## B20 MnSi(001), 4.5 Å thick
DFT (LDA) results
work function φ: 4.64 eV

## TiNbO4, (100)-oriented film, thickness ≈ 10 Å, indexed as {110} in the underlying tetragonal cell, S substituted for the outermost O
PBEsol+U results
work function φ: 5.29 eV

## SnCuO2 (P4mm), sheet, 2 layers
DFT-r2SCAN results
remark: doubtful
work function φ: 5.35 eV

## BiTaSe4 (#8), two-dimensional structure, 1-layer slab
DFT (LDA) results
work function φ: 5.62 eV

## InAl6, (100)-oriented film, thickness ≈ 14 Å, indexed as {221} in the underlying cubic cell, Ga substituted for the outermost Al
DFT-PBEsol results
work function φ: 4.15 eV

## FeSe (#129), two-dimensional structure, number of layers: 3
rev-vdW-DF2 results
remark: doubtful
work function φ: 4.58 eV
experimental value: FeSe (P4/nmm): work function 5.05 eV (on the (001) face, by laser photoemission, on a cleaved crystal)

## rammelsbergite (NiAs2) (#58), (001) facet, 8.9 Å thick
DFT-PBEsol results
work function φ: 4.87 eV

## ordered MoGe0.5Si1.5(010) (#38), 6.8 Å thick
PW91 results
work function φ: 4.39 eV

## TaNb2N3, (10-10) film, about 7 Å thick ({11-20} on the underlying hexagonal axes), with C for the outermost N
DFT-PBE results
work function φ: 4.17 eV

## YVSi2(010) (#26), 5.4 Å thick
DFT-PBE results
work function φ: 3.34 eV

## LaRhGe3(100) (#107), 4.5 Å thick
DFT-PBE results
work function φ: 4.20 eV

## FeB-type TiSi (Pnma), (001) surface, 7.5 Å film
DFT-PBEsol results
work function φ: 4.19 eV

## Ni2AlAs(010) (#26), 11.4 Å thick
optB88-vdW results
work function φ: 4.78 eV

## PdNiSi2 (Pmc21), (010) surface, 11.7 Å film
DFT-PBEsol results
work function φ: 4.38 eV

## BaSnF4, neutral Ba vacancy in a sheet, 24-atom cell
PBE+D3 results
remark: doubtful
work function φ: 5.32 eV

## Li3Al2(0001) (#166), 14.1 Å thick
DFT (LDA) results
work function φ: 4.02 eV